Simulation summary

[rVV10] C8H8BrNO2 (P21, #4): cell volume per atom = 10.2 Å^3/atom [measured: volume = 10.97 Å³/atom (296 K, diffraction)]